Q: What does DFT-PBE give for NaLaHfNbO6 [F-43m]?
A: The cell volume per atom is 13.4 Å³/atom.

Task: estimate the PET-MAD-S 1.6 (machine-learned potential) result for ordered In$_{0.75}$Ga$_{0.25}$N [Pm, no. 6].
Answer: cell volume per atom 14.4 Å³/atom

Q: What does PET-OMat-S (machine-learned potential) give for ordered InP$_{0.5}$Sb$_{0.5}$ [P$\bar{4}$m2, no. 115]?
A: The cell volume per atom is 31.3 Å³/atom.

Task: estimate the DFT-r2SCAN result for ordered In$_{0.25}$Al$_{0.75}$ [P$\bar{6}$m2, no. 187].
Answer: cell volume per atom 18.6 Å³/atom

Task: estimate the DFT-PBE result for cubic trisilicon tetranitride.
Answer: cell volume per atom 8.4 Å³/atom
Experimentally, Si3N4 (P63/m) has a volume of 10.40 Å³/atom (295 K, diffraction).

Q: What does GFN1-xTB (tight binding) give for HfTi$_2$V$_2$N$_5$ (hafnium titanium vanadium nitride) [R3m, no. 160] ((0001)-plane biaxial strain: -1.6%) (remark: doubtful: it relaxed to a cell whose proportions differ from the given one's by over 8%)?
A: The cell volume per atom is 8.6 Å³/atom.

Q: What does PET-OMat-S (machine-learned potential) give for palladium monoselenide [P4$_2$/mmc, no. 131]?
A: The cell volume per atom is 22.6 Å³/atom.
When PdSe (P42/mbc) is measured, the volume is 19.50 Å³/atom (153 K, diffraction).

Q: What does rSCAN give for ordered AlP$_{0.75}$As$_{0.25}$ [Amm2, no. 38] (uniaxial strain ε = +2.4% along [010])?
A: The cell volume per atom is 21.3 Å³/atom.

Task: estimate the PBE+U result for GdCr$_6$Ge$_6$ (gadolinium chromium germanide) [P6/mmm, no. 191].
Answer: cell volume per atom 14.6 Å³/atom

Task: estimate the Stillinger-Weber (force field) result for zinc telluride.
Answer: cell volume per atom 28.4 Å³/atom
Measurements on it find a volume of 28.22 Å³/atom (diffraction).

Task: estimate the PET-OMat-S (machine-learned potential) result for dicobalt silicate [Fd$\bar{3}$m, no. 227] ((001)-plane biaxial strain: +0.5%).
Answer: cell volume per atom 9.9 Å³/atom
In the lab, unstrained Co2SiO4 (Pnma) shows a volume of 10.56 Å³/atom (300 K, diffraction).

Task: estimate the PET-OMat-S+D3(BJ) (machine-learned potential) result for AgCu7O4 [R-3m] (-1.5% uniaxial strain along [1-100]).
Answer: cell volume per atom 13.3 Å³/atom

Task: estimate the DFT (LDA) result for ordered Hf$_{0.25}$Zr$_{0.75}$S$_2$ [C2/m, no. 12].
Answer: cell volume per atom 17.9 Å³/atom

Q: What does CHGNet 0.3.0+D3(BJ) (machine-learned potential) give for Mo3WS8 [Pmm2] (-1.6% biaxial strain in the (010) plane)?
A: The cell volume per atom is 17.2 Å³/atom.

Q: What does PBE+D3(BJ) give for BiPrTe$_2$Cl$_2$ [P4mm, no. 99]?
A: The cell volume per atom is 27.4 Å³/atom.

Q: What does PBEsol+D3 give for CuPt-ordered Ga$_{0.5}$Al$_{0.5}$As?
A: The cell volume per atom is 22.9 Å³/atom.